Simulation summary

Task: estimate the PBEsol result for In2NAs in R3m, No. 160.
Answer: ΔH_f 0.12 eV per atom

Task: estimate the PET-OMat-S (machine-learned potential) result for the B27 TiSi (100) surface (6.5 Å film).
Answer: specific surface energy 2.27 J m⁻²

Q: What does WC give for the (111) surface of iridium phosphide (Ir2P) in Fm-3m, No. 225 (16.1 Å film) (remark: doubtful: it includes the strain energy of another functional's geometry)?
A: The specific surface energy is 2.15 J m⁻².

Q: What does HSE06@PBE give for Na2WO4 in Fd-3m?
A: The calculated energy gap is 6.66 eV.

Task: estimate the PBE+D4 result for a 2D sheet of Bi2Sb2Se3STe2 in Pm, No. 6 (2 layers) (remark: doubtful).
Answer: conduction band minimum below the vacuum level 4.63 eV

Q: What does MACE-MPA-0+D3(BJ) (machine-learned potential) give for Sn4S5Se3 in Pm, No. 6?
A: The bulk modulus B_0 is 35 GPa.

Q: What does LDA give for O substituting for N (site 2 of 2) in δ-MoN in P63mc (1 in 16)?
A: The DOS within ~0.4 eV of E_F is 0.379 states/eV per atom.

Q: What does r2SCAN give for B2 WMo?
A: The calculated energy gap is 0.00 eV.

Task: estimate the LDA result for the Ga3AlP3As (010) surface in Cm, No. 8 (7.9 Å film).
Answer: ionization energy 5.57 eV

Task: estimate the PBE result for tantalum vanadium niobium oxide (TaV2NbO10) in Amm2, No. 38.
Answer: ΔH_f -2.42 eV per atom

Q: What does r2SCAN give for tantalum niobium phosphide (TaNbP2) in Cm, No. 8?
A: The DOS within ~0.4 eV of E_F is 0.184 states/eV per atom.

Q: What does PBE give for titanium niobium nitride (Ti3NbN4) in P4/mmm, No. 123 (remark: without LO-TO splitting)?
A: The highest-frequency Γ mode without LO–TO splitting is 578 1/cm.

Task: estimate the PBEsol result for the (001) surface of Na3AsS4 in I-43m (17.5 Å film).
Answer: conduction band minimum below the vacuum level 4.38 eV

When bulk K2SiF6 (Fm-3m) is measured, the optical gap is 9.6 eV (powder, 7.3 K, exciton peak in synchrotron VUV luminescence excitation spectrum).
Q: What does HSE06@PBE give for the (110) surface of hieratite (K2SiF6) (11.4 Å film)?
A: The calculated minimum direct band gap is 8.988 eV.

Q: What does PBEsol give for the In3Al2P4Sb (010) surface in Cm, No. 8 (4.1 Å film)?
A: The specific surface energy is 0.56 J m⁻².

Q: What does PET-MAD-S 1.6 (machine-learned potential) give for rhenium tungsten molybdenum oxide (ReWMoO9) in P3m1, No. 156?
A: The G_H is 114.6 GPa, the Hill Young's modulus E_H is 293.2 GPa, the maximum phonon frequency at Γ (simulation cell) is 1011 1/cm, the Hill-averaged Poisson ratio is 0.280, the polycrystalline longitudinal sound velocity is 7.729 km/s and the transverse acoustic velocity v_T in polycrystalline form is 4.275 km/s.

Q: What does PBEsol give for a (001)-oriented film of chromium boride (CrB) (about 9 Å thick)?
A: The a-axis length is 2.898 Å, the length of lattice vector b is 7.778 Å, the average nearest-neighbor distance is 1.936 Å and the distance between the outermost atomic planes is 7.250 Å.

Q: What does PBEsol give for Pt substituting for Os in orthorhombic OsB2 in Pmmn (1 in 8)?
A: The DOS within ~0.4 eV of E_F is 0.273 states/eV per atom.

Q: What does PBEsol give for Hg substituting for B (site 3 of 3) in Al2B3P5 in Cm (1 in 9)?
A: The ΔE_sub is 1.71 eV.

Task: estimate the r2SCAN result for Cl(O) (next to 1 Ti and 2 Zr) in zirconium titanium oxide (ZrTiO4) in Pmc21, No. 26 (1 in 16).
Answer: net magnetic moment of the simulation cell (spin only) 1 μ_B and largest local spin magnetic moment μ_spin 0.257 μ_B

Task: estimate the PBE result for a (001)-oriented film of molybdenum germanide (MoGe2) (about 12 Å thick, with Si for the outermost Ge).
Answer: vacuum work function 4.42 eV

Q: What does PBE give for tantalum titanium silicide (TaTi3Si4) in Pmmm, No. 47?
A: The DOS within ~0.4 eV of E_F is 0.579 states/eV per atom.

Task: estimate the PBE+D3(BJ) result for a 2D sheet of ZrPtSe3Te in Cm, No. 8 (1 layer).
Answer: ΔH_f -0.60 eV per atom

As measured, LaCo2P2 (I4/mmm) has a net moment of 0.184 μB/atom (at 2 K, from Arrott plots of the magnetisation, on a single crystal).
Q: What does PBEsol give for ThCr2Si2-type LaCo2P2 in I4/mmm?
A: The net spin moment is 0.17 Bohr magnetons per atom.

Task: estimate the HSE06 result for K2CaC2O6 in R-3m.
Answer: calculated largest energy gap near the Fermi level 6.162 eV and calculated HOMO-LUMO energy gap ΔE_HL 6.162 eV

Task: estimate the PBE+D3(BJ) result for BiSb3Se3Te3 in Cm, No. 8.
Answer: calculated energy gap 0.16 eV

Task: estimate the TPSS result for barium hafnium zirconium oxide (Ba2HfZrO6) in P4/mmm, No. 123.
Answer: calculated largest energy gap near the Fermi level 3.450 eV and calculated HOMO-LUMO energy gap ΔE_HL 3.450 eV

Task: estimate the PBE result for P(S) (site 1 of 3) in La3AgSiS7 in P63, No. 173 (7.14% P).
Answer: net magnetic moment of the simulation cell (spin only) 0.999 μ_B and largest local spin magnetic moment μ_spin 0.264 μ_B

Q: What does r2SCAN give for Mg(Ni) (4-fold site) in nickel sulfide (Ni3S4) in I41/amd, No. 141 (1 in 12)?
A: The a-axis length is 6.712 Å, the lattice parameter c is 9.547 Å, the average distance from the impurity site to the 4 nearest atoms is 2.362 Å and the change in cell volume per atom is 3.842 %.

Q: What does revPBE give for the (11-20) surface of gold yttrium sulfide (AuYS2) in P3m1, No. 156 (6.6 Å film) (remark: doubtful: the cells may differ in a second way, such as a distortion that only some of them made, so their differences needn't come from the stated change)?
A: The calculated minimum direct band gap is 0.807 eV.

Task: estimate the EAM (force field) result for Fe2CoNi intermetallic in Cm, No. 8 (remark: without LO-TO splitting).
Answer: highest-frequency Γ mode without LO–TO splitting 295 1/cm

Task: estimate the LDA result for NiAl in R-3m.
Answer: DOS within ~0.2 eV of E_F 0.383 states/eV per atom and ⟨v_F⟩ 6.460 10⁵ m/s